- Cd$_5$S$_3$Te$_2$ (space group I$\bar{4}$m2), -0.75% [001] uniaxial strain: rev-vdW-DF2 volume per atom 29.8 Å³ per atom
- Nb$_2$CSi (space group P6$_3$/mmc): HSE12 DOS near E$_F$ (about ±0.2 eV) 0.252 states/eV per atom, Hill shear modulus 126.7 GPa, Hill-averaged Young's modulus 322.0 GPa, elastic stiffness constant C$_{11}$ 335.1 GPa, elastic stiffness constant C$_{12}$ 165.1 GPa, elastic stiffness constant C$_{13}$ 180.1 GPa
- Cs$_3$LaSc$_2$S$_6$ (space group Cm): PET-OMat-S (machine-learned potential) E$_{form}$ -1.73 eV atom⁻¹
- ZnTl$_2$SiP$_4$ (space group I$\bar{4}$2m): rev-vdW-DF2 E$_{form}$ 0.01 eV atom⁻¹
- HfScTa$_4$ (space group F$\bar{4}$3m): HSE06 DOS near E$_F$ (about ±0.2 eV) 1.768 states/eV per atom
- Ti$_3$RhAl$_3$Sn$_2$ (space group P$\bar{6}$2m): PBEsol (remark: doubtful) resistivity ρ at 300 K 228.6 μΩ cm
- PtPd$_2$ (space group P$\bar{3}$m1), biaxially strained by +2% in the (0001) plane: HSE06 lowest optical phonon frequency at Γ (imaginary shown as negative) 84.07 cm^-1
- chalcopyrite AgInSe$_2$ (space group I$\bar{4}$2d), -4.5% [110] uniaxial strain, lateral dimensions fixed: PET-OMAD-S (machine-learned potential) (remark: without LO-TO splitting) highest phonon wavenumber at q = 0 (without LO–TO splitting) 217 cm^-1 [lab value: unstrained AgInSe2 (I-42d): highest zone-centre phonon 219 cm⁻¹ (single crystal, polarised far-infrared reflectivity at room temperature)]
- Sc$_2$Te$_3$ (space group P2$_1$/m): HSE06 calculated min. direct gap 1.043 eV
- InBiO$_4$ (space group Cmmm): r2SCAN E$_{form}$ -1.33 eV atom⁻¹
- Cu$_2$CdSiTe$_3$S (space group Cm): MACE-MPA-0+D3(BJ) (machine-learned potential) bulk modulus 56 GPa
- Na$_2$GeCl$_4$ (space group Cmmm): PBEsol (remark: doubtful) electron effective mass 0.70 m₀
- CuAlSnSe4 (space group I-4), -1% biaxial strain in the (001) plane: r2SCAN lowest optical phonon frequency at Γ (imaginary shown as negative) 67.29 cm^-1
- AgSnGaF$_6$ (space group P312), under an applied pressure of 10 GPa: HSE06 calculated min. direct gap 3.978 eV
- TiSe (space group P$\bar{6}$m2): HSE06 volume per atom 16.7 Å³ per atom [lab value: TiSe (P63/mmc): volume 17.06 Å³/atom (diffraction)]
- InTaF$_6$ (space group R$\bar{3}$): DD-PBE0 calculated energy gap 7.20 eV
- NiAs-type BaO (space group P63/mmc), -1% biaxial strain in the (10-10) plane: r2SCAN total energy per atom referenced to zero strain 1.946 meV per atom, average in-plane stress (tensile positive) -1.359 GPa
- SnPb3C2Ge2 (space group Pmm2): r2SCAN DOS near E$_F$ (about ±0.2 eV) 0.253 states/eV per atom
- GaAlB3N5 (space group R3m): r2SCAN static dielectric constant 9.8
- Hf$_5$GaN$_4$ (space group I4/m), under an applied pressure of 6 GPa: PBEsol lowest optical phonon frequency at Γ (imaginary shown as negative) 92.39 cm^-1
- Hf$_3$TiP$_4$ (space group P3m1): MACE-MPA-0 (machine-learned potential) lowest optical phonon frequency at Γ (imaginary shown as negative) 76.33 cm^-1
- InAl$_4$N$_5$ (space group R$\bar{3}$m), biaxially strained by +1.6% in the (0001) plane: PBEsol total energy per atom referenced to zero strain 8.723 meV per atom, average in-plane stress (tensile positive) 9.336 GPa
- Ga$_2$AlBN$_4$ (space group P$\bar{4}$2m): LDA E$_{form}$ -0.99 eV atom⁻¹
- RbAgF5 (space group C2/m): HSE06 (remark: doubtful: it relaxed to a cell whose proportions differ from the given one's by over 8%) volume per atom 17.5 Å³ per atom
- YAgOSe (space group P4/nmm): HSE06 volume per atom 18.3 Å³ per atom
- HgZn$_5$S$_6$ (space group P3m1): PET-MAD-S 1.6+D3(BJ) (machine-learned potential) elastic stiffness constant C$_{44}$ 23.78 GPa, ν (Hill average) 0.330, v$_L$ (polycrystal) 4.757 km s⁻¹, transverse wave speed c$_T$ in a polycrystalline solid 2.398 km s⁻¹, Debye temperature from elastic constants 293.8 K
- L12 TiAl$_3$: WC (remark: doubtful: it includes the strain energy of another functional's geometry) energy relative to the I4/mmm phase 26.76 meV per atom
- Ag$_2$FeSnS$_4$ (space group Fmm2): Hartree-Fock highest spin magnetic moment among all atomic sites 3.763 Bohr magnetons
- TiMoTaSe6 (space group P3m1): HSE06 (remark: doubtful: it includes the strain energy of another functional's geometry) E$_{form}$ -0.85 eV atom⁻¹
- CdPb$_2$S$_3$ (space group Immm): r2SCAN lowest optical phonon frequency at Γ (imaginary shown as negative) -39.22 cm^-1
- wolframite-type ZnMoO$_4$, +3% [001] uniaxial strain, lateral dimensions fixed: HSE06 (remark: without LO-TO splitting) highest phonon wavenumber at q = 0 (without LO–TO splitting) 906 cm^-1 [lab value: unstrained ZnMoO4 (P2/c): highest zone-centre phonon 878 cm⁻¹ (powder, FT-Raman)]
- ZnHgO$_2$ (space group C2/c), biaxially strained by -4.5% in the (001) plane: r2SCAN (remark: doubtful: the result may have an error that comes from the set-up or the analysis) strain along the (001) plane normal 6.744 %